Calculated properties

Formula & Space group & System & Theory & Remark & Result & expt. \\
\hline
tetragonal WP2 & I4/mmm & - & r²SCAN+D3(BJ) & - & density of states within about 0.2 eV of the Fermi level 0.507 states/eV per atom; mean Fermi velocity 7.377 10⁵ m/s & - \\
trigonal WMoS3Te & P3m1 & (0001) plane strained biaxially by +2% & PBE0@PBE & doubtful: the step to a band edge, which was taken from another method's bands, may not hold here & calculated smallest direct gap 2.146 eV & - \\
rhombohedral Ta2CSi & R-3m & - & DFT-r2SCAN & - & volume 14.0 Å³ per atom & - \\
trigonal CdHgTe2 & P3m1 & - & PET-OMAD-S (machine-learned potential) & - & lowest optical phonon at the zone centre (negative if imaginary) 19.40 cm⁻¹ & - \\
Ga3Al2PAs4 & R3m & -2% uniaxial strain along [0001] & GFN1-xTB (tight binding) & - & volume 22.5 Å³ per atom & - \\
orthorhombic NbCrP & Pnma & - & SevenNet-l3i5 (machine-learned potential) & - & formation energy -0.76 eV per atom & - \\
GdMnSi2 & I41/amd & - & PBE+U & - & formation energy -0.55 eV per atom & - \\
rhombohedral Ni3TeO6 & R3 & (0001) plane strained biaxially by -1% & DFT-PBEsol & - & volume 10.1 Å³ per atom & unstrained Ni3TeO6 (R3): volume 10.37 Å³/atom (292 K, diffraction) \\
cubic BaH2 & Fm-3m & - & DFT-PBEsol & - & static dielectric constant 11.0 & - \\
TaWCo6 & P4/mmm & - & DFT-PBEsol & - & density of states within about 0.2 eV of the Fermi level 0.939 states/eV per atom & - \\
In4GaBi5 & I-4m2 & on the lattice of In4GaSb5 & DFT-PBE & - & calculated band gap 0.00 eV & - \\
tetragonal HfZr2TiSe8 & I-42m & - & DFT-r2SCAN & - & lowest optical phonon at the zone centre (negative if imaginary) -30.74 cm⁻¹ & - \\
orthorhombic Sc6InAlN8 & Pmmm & uniaxial strain ε = -0.75% along [100] & DFT-PBE & - & volume 11.3 Å³ per atom & - \\
orthorhombic Hg4Sn2S4TeSe & Amm2 & - & DFT-PBE & doubtful & density of states within about 0.4 eV of the Fermi level 0.282 states/eV per atom & - \\
orthorhombic BN & Fmm2 & (010) plane strained biaxially by +2.4% & DFT (LDA) & - & lowest optical phonon at the zone centre (negative if imaginary) 742.4 cm⁻¹ & - \\
AlB5N6 & P-62m & -1.5% uniaxial strain along [1-100] & GFN1-xTB (tight binding) & doubtful & hole mass (harmonic mean over directions) 1.277 m_e & - \\
trigonal TaSi2C3 & P3m1 & - & DFT-PBE & - & density of states within about 0.2 eV of the Fermi level 0.330 states/eV per atom & - \\
face-centered tetragonal In & - & - & PET-OMAD-S (machine-learned potential) & - & volume 25.8 Å³ per atom & volume 26.14 Å³/atom (diffraction) \\
Ti2PtNiSi2 & P21/m & +3.38% shear strain between [100] and [010] & DFT-PBEsol & - & mean distance to the nearest neighbour 2.389 Å; shortest distance from Pt to its first shell of neighbours 2.415 Å; longest distance from Pt to its first shell of neighbours 2.944 Å & - \\
triclinic Na4SnO4 & P-1 & uniaxial strain ε = -1% along [001] & DFT-PBE & - & lattice constant a 5.965 Å; lattice constant b 5.978 Å; lattice constant c 8.881 Å; density 3.267 g/cm³; mean distance to the nearest neighbour 2.152 Å; shortest distance from O to its first shell of neighbours 1.969 Å & - \\
trigonal InAl2P3 & P3m1 & - & GFN1-xTB (tight binding) & - & shear modulus (Hill average) 31.19 GPa; Young's modulus (Hill average) 81.38 GPa; elastic constant C11 114.8 GPa; elastic constant C12 47.98 GPa; elastic constant C13 42.59 GPa; elastic constant C33 129.0 GPa & - \\
tetragonal LaMnZn2 & P4/mmm & magnetic ordering: ferromagnetic & DFT-PBEsol & - & lattice constant a 3.196 Å; lattice constant c 7.170 Å; density 7.358 g/cm³; mean distance to the nearest neighbour 2.762 Å & - \\
tetragonal ZrCoAs & P42/mmc & - & DFT-PBE & - & volume 17.4 Å³ per atom & - \\
orthorhombic Ga5P4As & Imm2 & - & GFN1-xTB (tight binding) & - & shear modulus (Hill average) 37.43 GPa; Young's modulus (Hill average) 94.55 GPa; Poisson's ratio (Hill average) 0.263; Vickers hardness (empirical estimate) 5.651 GPa; longitudinal speed of sound in a polycrystal 5.399 km/s; transverse speed of sound in a polycrystal 3.061 km/s & - \\